According to SCAN, Nb1 Pt2 (Immm, #71) has a cell volume per atom of 15.5 A^3/atom. Measurements on it find a volume of 15.60 Å³/atom (diffraction).
At the DFT-LDA level, chalcopyrite magnesium silicon arsenide (under biaxial strain of -3% in the (110) plane) shows a cell volume per atom of 22.1 A^3/atom.
According to PET-OMAD-S (machine-learned potential), As1 Na1 Zn1 (P63/mmc, #194) has a cell volume per atom of 21.8 A^3/atom.
At the PET-OMat-S (machine-learned potential) level, Mg3 O4 Zn1 (C2/m, #12) shows a cell volume per atom of 9.8 A^3/atom.
According to DFT (PBEsol), GeSi2 (I41/amd) (+2% uniaxial strain along [100]) has a cell volume per atom of 21.1 A^3/atom.
At the DFT (PBEsol) level, As1 Mg4 P7 Sr1 (P1, #1) shows a cell volume per atom of 19.7 A^3/atom.
According to r2SCAN+rVV10, Cl2 F1 Pb1 Tl1 (P21/m, #11) has a cell volume per atom of 25.7 A^3/atom.
According to HSE06 hybrid DFT, Al1 Cu2 In1 S4 (I-42m, #121) ([001] axis strained uniaxially by -3%) has a cell volume per atom of 19.8 A^3/atom.